Calculated properties

With rev-vdW-DF2, we obtain for monoclinic ordered GeS0.25Se0.75 (Pm) (+0.5% biaxial strain in the (001) plane) (remark: doubtful) a hole effective mass (harmonic mean over directions) of 0.510 m₀.

With rSCAN, we obtain for rhombohedral lead mercury sulfide (PbHgS2) (R-3m) (remark: doubtful) a hole effective mass (harmonic mean over directions) of 0.441 m₀.

With PBEsol, we obtain for trigonal AlGaBN3 (P3m1) (at 2.5 GPa) a hole effective mass (harmonic mean over directions) of 0.571 m₀.

With vdW-DF, we obtain for tetragonal lithium scandium oxide (LiScO2) (I41/amd) a hole effective mass (harmonic mean over directions) of 1.506 m₀.

With PBEsol, we obtain for monoclinic Na3BN2 (P21/c) a hole effective mass (harmonic mean over directions) of 3.226 m₀.

Calculations on BaCaSn2O6 (P4/mmm) with r2SCAN (remark: doubtful) yield a hole effective mass (harmonic mean over directions) of 1.716 m₀.

With PBEsol, we obtain for monoclinic MgNaHCl2 (P2/m) a hole effective mass (harmonic mean over directions) of 1.748 m₀.

With revTPSS, we obtain for trigonal lanthanum lutetium aluminum oxide (LaLuAl2O6) (P-3m1) a hole effective mass (harmonic mean over directions) of 1.798 m₀.

With LDA, we obtain for cinnabar-type HgSe (P3221) a hole effective mass (harmonic mean over directions) of 0.795 m₀, a G_VRH of 19.15 GPa, a Hill Young's modulus EH of 50.18 GPa, a C11 of 63.86 GPa and a C12 of 24.86 GPa. When HgSe (F-43m) is measured, the shear modulus is 14.8 GPa (isotropic average of measured elastic constants). When HgSe (zinc blende, F-43m) is measured, the hole mass is 0.78 m_e (single value).

Calculations on ramsdellite MnO2 (Pnma) (+3% biaxial strain in the (001) plane) with PBE yield a hole effective mass (harmonic mean over directions) of 2.025 m₀, a maximum spin magnetic moment on a single atom of 2.646 μ_B, a total energy per atom referenced to zero strain of 17.43 meV atom⁻¹ and an average in-plane stress (tensile positive) of 9.287 GPa. Experiment gives unstrained MnO2 (rutile, P42/mnm) an ordered moment of 2.34 μB (for Mn, neutron scattering).

Calculations on hexagonal diamond Si (P63/mmc) (-0.5% biaxial strain in the (10-10) plane) with PBE yield a hole effective mass (harmonic mean over directions) of 0.263 m₀, a total energy per atom referenced to zero strain of 0.668 meV atom⁻¹ and an average in-plane stress (tensile positive) of -1.055 GPa. In the lab, unstrained Si (Fd-3m) shows a hole mass of 0.52 m_e.

With rev-vdW-DF2, we obtain for cubic Na4H3F (Pm-3m) (+1% uniaxial strain along [110], other dimensions held) (remark: doubtful) a hole effective mass (harmonic mean over directions) of 1.486 m₀.